We ran GGA-PBEsol on LaCmBr6 (space group P-6) and found that its average volume per atom is 29.3 Å³ per atom.
When tetragonal Ta3Fe2 intermetallic (space group I4/mmm, No. 139) is calculated with HSE, the magnetization M is 0.69 μB per atom.
When orthorhombic RuRhCo intermetallic (space group Pmm2, No. 25) is calculated with GGA-PBEsol, the magnetization M is 0.51 μB per atom.
We ran HSE on monoclinic Bi2Pt2Rb3CsSb2 (space group Cm, No. 8) (superlattice with 2/2 periodicity) and found that its calculated energy band gap is 1.00 eV.
When tetragonal La2Au8InAg intermetallic (space group P-4m2, No. 115) (superlattice with 2/2 periodicity) is calculated with r²SCAN, the average volume per atom is 20.9 Å³ per atom.
We ran r2SCAN+rVV10 on tetragonal Hf2CrCd intermetallic (space group P4/mmm, No. 123) and found that its mean density of states in a window of roughly ±0.4 eV centred on EF is 0.879 states/eV per atom.
When Fe2NiAl (space group F-43m) is calculated with TPSS, the mean density of states in a window of roughly ±0.4 eV centred on EF is 0.570 states/eV per atom, the spin polarisation near the Fermi level is -14.94 % and the highest spin magnetic moment among all atomic sites is 2.606 μ_B.
We ran optB88-vdW on monoclinic VZn2Se2S2 (space group C2, No. 5) (superlattice with 1/1 periodicity) and found that its magnetization M is 0.14 μB per atom.
When anatase-type tin dioxide is calculated with GW (G0W0@PBE), the calculated energy band gap is 3.12 eV. When SnO2 (rutile, P42/mnm) is measured, the band gap is 3.5 eV.
We ran r²SCAN on monoclinic TaMoIr4Co2 intermetallic (space group C2, No. 5) (superlattice with 2/2 periodicity) and found that its average volume per atom is 13.8 Å³ per atom.
When monoclinic Mo2Fe3Co2Ni3 intermetallic (space group Pm, No. 6) (superlattice with 1/1 periodicity) is calculated with r²SCAN (remark: doubtful), the mean density of states in a window of roughly ±0.4 eV centred on EF is 0.695 states/eV per atom, the spin polarisation near the Fermi level is -50.83 % and the highest spin magnetic moment among all atomic sites is 2.872 μ_B.
We ran r²SCAN on orthorhombic Pd4Mn2SiGe (space group Amm2, No. 38) (superlattice with 1/1 periodicity) (remark: doubtful: it includes the strain energy of another functional's geometry) and found that its formation energy per atom is -0.52 eV/atom.
When cubic antiperovskite SnBa3O is calculated with BLYP+D3, the calculated energy band gap is 0.00 eV.
We ran MACE-MPA-0 (machine-learned potential) on delafossite copper aluminum oxide (space group R-3m, No. 166) and found that its average volume per atom is 10.3 Å³ per atom. Experimentally, it has a volume of 10.04 Å³/atom (diffraction).
When monoclinic CdZnCu2Ni2Y2 (space group Pm, No. 6) (superlattice with 1/1 periodicity) is calculated with GGA-PBEsol, the mean density of states in a window of roughly ±0.4 eV centred on EF is 0.585 states/eV per atom.
When SrCaGe2N2 (space group P4mm) (1 + 1 superlattice) is calculated with GGA-PBEsol, the mean density of states in a window of roughly ±0.4 eV centred on EF is 0.178 states/eV per atom, the polycrystalline shear modulus in the Voigt-Reuss-Hill approximation is 46.35 GPa, the E_Hill is 116.5 GPa, the highest Γ-point phonon frequency of the simulation cell is 727.4 cm⁻¹, the Poisson's ratio (Hill) is 0.257 and the isotropic aggregate VP is 5.356 km s⁻¹.
We ran HSE on BaAlSnH (space group P3m1) and found that its calculated energy band gap is 1.10 eV.
When orthorhombic Al2In2PNSb2 (space group Pmm2, No. 25) (superlattice with 1/1 periodicity) is calculated with r²SCAN, the average volume per atom is 23.8 Å³ per atom.
We ran rev-vdW-DF2 on tetragonal samarium oxybromide (SmOBr) (space group P4/nmm, No. 129) and found that its formation energy per atom is -2.89 eV/atom. In experiments on it, the formation enthalpy is -941.3 kJ/mol, or -3.252 eV per atom (with estimated heat capacities, at 298 K, by Knudsen effusion).
When Y2Pt2NiPdIn2 (space group P3m1) (2 + 2 superlattice) is calculated with r²SCAN, the formation energy per atom is -0.88 eV/atom.
We ran GGA-PBEsol on monoclinic GaIn3Te2S2 (space group Pm, No. 6) and found that its average distance from Te to its 3 nearest neighbors is 2.787 Å.
We ran r²SCAN on monoclinic Zr2SnPt intermetallic (space group C2/m, No. 12) (superlattice with 2/2 periodicity) (remark: doubtful: it includes the strain energy of another functional's geometry) and found that its formation energy per atom is -0.82 eV/atom.
We ran AM05 on Zr8Rh2CuAg (space group Pmmm) (1 + 1 superlattice) (remark: doubtful: it includes the strain energy of another functional's geometry) and found that its formation energy per atom is -0.32 eV/atom.
We ran MS0 on CrMoO4 (space group R3m) (1 + 1 superlattice) and found that its mean density of states in a window of roughly ±0.4 eV centred on EF is 0.127 states/eV per atom.
When Nb5Pd (space group P4/mmm) is calculated with AM05, the average volume per atom is 17.2 Å³ per atom.
When Ag2AsPSe2 (space group P21/m) (1 + 1 superlattice) is calculated with HSE, the calculated energy band gap is 0.00 eV.
When hexagonal Zr6SnPb intermetallic (space group P-6m2, No. 187) (superlattice with 1/1 periodicity) is calculated with r²SCAN, the formation energy per atom is -0.31 eV/atom.
We ran r²SCAN on orthorhombic ordered InSe0.5S0.5 (space group Pmn21, No. 31) (superlattice with 2/2 periodicity) and found that its direction-averaged hole mass mh (harmonic mean) is 0.617 m0 and its median photon energy of the optical transitions is 4.173 eV.
We ran r²SCAN on orthorhombic Al4N2PAs (space group Amm2, No. 38) and found that its R(589 nm) is 20.69 %, its n at 589 nm is 2.648, its imaginary part of the refractive index at 589 nm is 0.218, its n at 193 nm is 2.719 and its imaginary part of the refractive index at 193 nm is 2.225.
When RuNi (space group P4/nmm) is calculated with GGA-PBEsol, the average volume per atom is 12.0 Å³ per atom.
When hexagonal manganese chromium boride MnCrB4 (space group P6/mmm, No. 191) (superlattice with 2/2 periodicity) is calculated with HSE (remark: doubtful: it includes the strain energy of another functional's geometry), the formation energy per atom is -0.14 eV/atom.
We ran LDA+U on NdHg (space group Pm-3m) (remark: doubtful: the run may have ended in a false, metastable or unconverged electronic or spin state) and found that its average volume per atom is 27.9 Å³ per atom. Experimentally, it has a volume of 26.98 Å³/atom (diffraction).